Computed values

NiAs-type magnesium telluride, biaxially strained by +1% in the (0001) plane | AM05 | lowest optical phonon at the zone centre (negative if imaginary): 92.65 cm⁻¹ | mean electronic relative permittivity: 9.053 | long-wavelength refractive index (mean over directions): 3.009 | birefringence (extraordinary less ordinary index): 0.018
Al2GaAs3 (space group P3m1), +2% (10-10) biaxial strain, out-of-plane dimension fixed | hybrid DFT (HSE06) | computed smallest direct gap: 1.694 eV
InCd2AuSe4 (space group Cm) | r²SCAN+D3(BJ)-ATM | volume: 28 Å³ per atom
BiSr3Br3 (space group Pm-3m) | DFT (r2SCAN) | volume: 39 Å³ per atom
VTa2TiC2 (space group Pm) | rev-vdW-DF2 (remark: doubtful: it includes the strain energy of another functional's geometry) | formation energy: -0.6 eV per atom
Ti2PdAg (space group Fm-3m), on the lattice of Sc2PdAg | hybrid DFT (HSE06) | density of states within about 0.2 eV of the Fermi level: 0.483 states/eV per atom | spin polarisation near the Fermi level: -16.28 % | largest spin moment on one atom: 1.285 μB
orthorhombic-I HfO2 (space group Pbca) | DFT (r2SCAN) (remark: without LO-TO splitting) | highest zone-center phonon: 784 cm⁻¹; vs measured: HfO2 (monoclinic, P21/c): highest zone-centre phonon = 774 cm⁻¹ (highest Raman-active mode, Raman spectroscopy)
Hg2CdZnSeS2Te (space group Pm) | N12 | computed band gap: 0.0 eV
ZrZnAl2 (space group P4/mmm), on the lattice of ZrAuAl2 | MS-PBEl (remark: doubtful) | mean Fermi velocity: 8.018 10⁵ m/s
Ga3AuCa2 (space group Cm), [001] axis strained uniaxially by -2.4% | hybrid DFT (HSE06) | volume: 21 Å³ per atom
gallium(III) oxide (Ga2O3) (space group Pnma) | DFT (r2SCAN) | volume: 12 Å³ per atom; vs measured: Ga2O3 (C2/m): volume = 10.44 Å³/atom (273 K, diffraction)
B3PAsSb (space group Imm2) | DFT (r2SCAN) (remark: without LO-TO splitting) | highest zone-center phonon: 731 cm⁻¹